Task: estimate the HSE12s result for Sr$_{2}$LaFe$_{3}$O$_{9}$ in P$\bar{3}$m1.
Answer: largest local magnetic moment (spin contribution) 4.075 μB
In the lab, Sr2LaFe3O9 (P-3c1) shows an ordered moment of 3.28 μB (for Fe, 5 K, neutron powder diffraction).